Computed values

ordered Cd0.5Zn0.5O (P3m1), ε_biax = +1.5% in the (0001) plane by PBE => lattice constant a 3.495 Å, lattice parameter c 5.621 Å, ρ 5.860 g/cm^3, nearest-neighbor distance averaged over all atoms 2.058 Å, shortest O–neighbor distance in the first coordination shell 1.975 Å, maximum first-shell O–neighbour separation r_max 2.243 Å
ordered Ga0.5Al0.5Sb (Cm), +2.4% uniaxial deformation along [100] by PBEsol => lattice constant a 14.75 Å, lattice constant b 4.332 Å, lattice parameter c 14.96 Å, ρ 4.812 g/cm^3, nearest-neighbor distance averaged over all atoms 2.661 Å, shortest Ga–neighbor distance in the first coordination shell 2.655 Å
LiFeS2O8 (C2/m), ε_biax = -0.75% in the (100) plane by PBEsol => lattice constant a 7.952 Å, lattice constant b 5.167 Å, lattice parameter c 6.647 Å, ρ 3.104 g/cm^3, nearest-neighbor distance averaged over all atoms 1.559 Å, shortest S–neighbor distance in the first coordination shell 1.445 Å
Sc2Al3B3N8 (Pm), at 8 GPa by r2SCAN => lattice constant a 5.398 Å, lattice constant b 2.959 Å, lattice parameter c 9.183 Å, ρ 3.571 g/cm^3, nearest-neighbor distance averaged over all atoms 1.704 Å, shortest Sc–neighbor distance in the first coordination shell 1.985 Å
RuCo (P3m1), +1.6% uniaxial strain along [0001] by PBEsol => lattice constant a 2.607 Å, lattice parameter c 20.46 Å, ρ 11.03 g/cm^3, nearest-neighbor distance averaged over all atoms 2.510 Å, shortest Co–neighbor distance in the first coordination shell 2.444 Å, maximum first-shell Co–neighbour separation r_max 2.607 Å
InGa5N6 (Cm) by PBEsol => lattice constant a 11.98 Å, lattice constant b 3.233 Å, lattice parameter c 7.707 Å, ρ 6.312 g/cm^3, nearest-neighbor distance averaged over all atoms 1.955 Å, interaxial angle β in the conventional cell 105.2 °
EuCu9Zn2 (P63/mmc) by PBE+U => lattice constant a 5.079 Å, lattice parameter c 15.74 Å
ordered Ba1.5Sr0.5Bi (Immm), ε_biax = +1.5% in the (010) plane by PBE => lattice constant a 5.395 Å, lattice constant b 5.310 Å, lattice parameter c 19.29 Å, ρ 5.513 g/cm^3, nearest-neighbor distance averaged over all atoms 3.670 Å, shortest Ba–neighbor distance in the first coordination shell 3.653 Å
ordered CdSe0.2Te0.8 (I4/mmm), +2% uniaxial deformation along [110] by PBEsol => lattice constant a 4.227 Å, lattice parameter c 29.59 Å, ρ 7.234 g/cm^3, nearest-neighbor distance averaged over all atoms 2.890 Å, shortest Cd–neighbor distance in the first coordination shell 2.789 Å, maximum first-shell Cd–neighbour separation r_max 3.071 Å
Li2ZnSnSe4 (I-4), ε_biax = +1% in the (001) plane by PBE => lattice constant a 6.044 Å, lattice parameter c 11.27 Å, ρ 4.147 g/cm^3, nearest-neighbor distance averaged over all atoms 2.522 Å, shortest Sn–neighbor distance in the first coordination shell 2.575 Å, maximum first-shell Sn–neighbour separation r_max 2.575 Å [measured: unstrained Li2ZnSnSe4 (monoclinic, Pc): density 4.362 g/cm³ (calculated from X-ray cell)]
Pb2HfSnO6 (P4/mmm), at 4 GPa by PBEsol => lattice constant a 4.073 Å, lattice parameter c 8.076 Å, ρ 10.01 g/cm^3, nearest-neighbor distance averaged over all atoms 2.191 Å, shortest Hf–neighbor distance in the first coordination shell 2.031 Å, maximum first-shell Hf–neighbour separation r_max 2.036 Å
ordered Cd0.5Hg0.5Te (P3m1) by PBEsol => lattice constant a 4.596 Å, lattice parameter c 7.533 Å, ρ 6.846 g/cm^3, nearest-neighbor distance averaged over all atoms 2.816 Å
Al2B3N2P3 (Cm), +1.5% uniaxial deformation along [010] by LDA => lattice constant a 19.27 Å, lattice constant b 3.049 Å, lattice parameter c 4.080 Å, ρ 2.929 g/cm^3, nearest-neighbor distance averaged over all atoms 1.768 Å, shortest N–neighbor distance in the first coordination shell 1.493 Å
Sc5In2GaN8 (Cm) by PBEsol => lattice constant a 20.86 Å, lattice constant b 3.181 Å, lattice parameter c 5.500 Å, ρ 5.818 g/cm^3, nearest-neighbor distance averaged over all atoms 2.214 Å, interaxial angle β in the conventional cell 95.74 °
HfZrN (Cmmm), ε_biax = -0.8% in the (100) plane by PBEsol => lattice constant a 7.500 Å, lattice constant b 7.551 Å, lattice parameter c 3.221 Å, ρ 10.33 g/cm^3, nearest-neighbor distance averaged over all atoms 2.222 Å, shortest N–neighbor distance in the first coordination shell 2.217 Å
HfSn2GeO8 (Pmmm) by PBEsol => lattice constant a 3.134 Å, lattice constant b 6.662 Å, lattice parameter c 6.692 Å, ρ 7.329 g/cm^3, nearest-neighbor distance averaged over all atoms 2.005 Å, shortest Ge–neighbor distance in the first coordination shell 1.949 Å
CoCu (P-6m2) by PBEsol => lattice constant a 2.454 Å, lattice parameter c 4.175 Å, ρ 9.339 g/cm^3, nearest-neighbor distance averaged over all atoms 2.454 Å, minimum distance from Cu to any other atom 2.454 Å
Ga2AlInSb4 (Pmm2), +1.5% uniaxial strain along [010] by PBE => lattice constant a 4.470 Å, lattice constant b 18.35 Å, lattice parameter c 6.236 Å, ρ 4.989 g/cm^3, nearest-neighbor distance averaged over all atoms 2.728 Å, shortest Ga–neighbor distance in the first coordination shell 2.698 Å
ordered Sn0.75Si0.25O2 (Immm), ε_biax = +1.5% in the (001) plane by PBEsol => lattice constant a 6.261 Å, lattice constant b 6.656 Å, lattice parameter c 6.527 Å, ρ 6.254 g/cm^3, nearest-neighbor distance averaged over all atoms 1.914 Å, shortest O–neighbor distance in the first coordination shell 1.835 Å
HfNbTi2Si4 (Pmmm) by PBEsol => lattice constant a 3.623 Å, lattice constant b 4.456 Å, lattice parameter c 7.572 Å, ρ 6.514 g/cm^3, nearest-neighbor distance averaged over all atoms 2.593 Å, shortest Hf–neighbor distance in the first coordination shell 2.685 Å
LaCoAl4 (Pmma), -2.4% uniaxial deformation along [001] by PBEsol => lattice constant a 7.664 Å, lattice constant b 4.049 Å, lattice parameter c 6.758 Å, ρ 4.842 g/cm^3, nearest-neighbor distance averaged over all atoms 2.524 Å, shortest Co–neighbor distance in the first coordination shell 2.286 Å [measured: LaCoAl4 (Pmma): a = 7.701, b = 4.082, c = 7.023 Å (diffraction, on the paper's own axes); unstrained LaCoAl4 (orthorhombic, Pmma): density 4.61 g/cm³]
Sr2CuTl2O6 (Cmce), -1.6% uniaxial deformation along [010] by PBEsol => lattice constant a 5.301 Å, lattice constant b 22.15 Å, lattice parameter c 5.340 Å, ρ 7.876 g/cm^3, nearest-neighbor distance averaged over all atoms 2.101 Å, shortest Tl–neighbor distance in the first coordination shell 2.035 Å
Gd2CF2 (P-3m1) by PBEsol => lattice constant a 3.683 Å, lattice parameter c 6.434 Å, ρ 8.011 g/cm^3, nearest-neighbor distance averaged over all atoms 2.423 Å
BaSrTi2O6 (Amm2) by PBEsol => lattice constant a 7.838 Å, lattice constant b 5.579 Å, lattice parameter c 5.592 Å, ρ 5.660 g/cm^3, nearest-neighbor distance averaged over all atoms 2.062 Å